Computed values

HSE06 gives MgCaGe2P4 in I-4, no. 82 a calculated band-gap energy of 1.76 eV. DSH predicts that NaCl3 in R-3m (+0.5% uniaxial strain along [1-100]) has a calculated band-gap energy of 5.37 eV. HSE06+D3 predicts that SnAl2MgO6 in P-3m1, no. 164 has a calculated band-gap energy of 1.65 eV. GW (G0W0 from r²SCAN) gives TaHfAlO6 in P4_2nm, no. 102 (cell parameters taken from AlGeTaO6) a calculated band-gap energy of 4.76 eV. r2SCAN predicts that Y5AsSe4 in Immm, no. 71 has a calculated band-gap energy of 0.00 eV. r²SCAN0 predicts that ZnB2O4 in I4/m, no. 87 has a calculated band-gap energy of 6.42 eV. Experimentally, unstrained InAs (phase not stated) has a band gap of 0.36 eV (typical value). WC predicts that InAs in P6_3mc, no. 186 (cell parameters taken from InSb) has a calculated band-gap energy of 0.00 eV. Experiment gives unstrained Ca3GeO (Imma) a band gap of 0.8 eV (powder, diffuse reflectance). LDA gives Ca3GeO in Imma, no. 74 (under uniaxial strain of +0.75% in the [010] direction) a calculated band-gap energy of 0.00 eV. r²SCAN+rVV10 gives AlB5N4P2 in P-6m2, no. 187 a calculated band-gap energy of 1.05 eV. HSE12s gives rutile-type PdF2 (rutile-type starting structure) (remark: doubtful) a calculated band-gap energy of 0.79 eV. r²SCAN-L gives HfTaSnSe6 in Cm (at 3 GPa) a calculated band-gap energy of 0.00 eV. BLYP gives WAg4O5 in I4/m, no. 87 ((001) plane strained biaxially by +2%) a calculated band-gap energy of 0.00 eV. B1WC gives wurtzite-stannite HgCu2SiS4 a calculated band-gap energy of 1.60 eV. HSE06+D3(BJ) gives C10H8I2N2Pt in C2/c, no. 15 (at p = 2 GPa) a calculated band-gap energy of 2.37 eV. r2SCAN gives Mo2Ru3Ni3 in P-6m2 a calculated band-gap energy of 0.00 eV. r²SCAN+D3(BJ) gives As4Te5 in P2_1/m, no. 11 a calculated band-gap energy of 0.83 eV. HSE06 predicts that Ru2As3P in Pm, no. 6 ((001) plane strained biaxially by -1.2%) has a calculated band-gap energy of 0.83 eV. r2SCAN predicts that Cd3Fe4Ge in P4/mmm, no. 123 (remark: doubtful: it relaxed to a cell whose proportions differ from the given one's by over 8%) has a calculated band-gap energy of 0.00 eV. r²SCAN+rVV10 predicts that TiAg5 in Cmmm (on the lattice of MnAg5) has a calculated band-gap energy of 0.00 eV. HSE06 predicts that Mn2Ag2NiO6 in R3, no. 146 (at p = 4 GPa) has a calculated band-gap energy of 2.94 eV. HSE06 gives Ag2MgGeTe4 in Ama2, no. 40 a calculated band-gap energy of 0.83 eV. r2SCAN gives BeCaNH in P3m1, no. 156 a calculated band-gap energy of 2.12 eV. HSE06 predicts that Ga7N3Sb2As2 in P1, no. 1 has a calculated band-gap energy of 0.73 eV. r2SCAN gives PbLa2BaO6 in R-3, no. 148 a calculated band-gap energy of 2.72 eV.